When In₃GaTe₂Se₂ in No. 160 (+1.2% (0001) biaxial strain) is calculated with PET-OMat-S+D3(BJ) (machine-learned potential), the volume is 31.3 Å³/atom.
When CrGaB₂O₆ in No. 148 (uniaxial ε_[0001] = +2.25%, ε_⊥ = 0) is calculated with PBEsol+DMFT, the largest lasting moment of a d shell in the paramagnet is 2.971 μB and the largest instantaneous moment of a d shell is 3.098 μB.
When Pd₃InSn₂ in No. 187 (under 1 GPa pressure) is calculated with r2SCAN, the volume is 20.3 Å³/atom.
When kyanite (Al₂SiO₅) (uniaxial [100] strain of -0.8%) is calculated with PET-OMAD-S (machine-learned potential), the volume is 9.2 Å³/atom. Experiment gives unstrained Al2SiO5 (P-1) a volume of 9.19 Å³/atom (diffraction).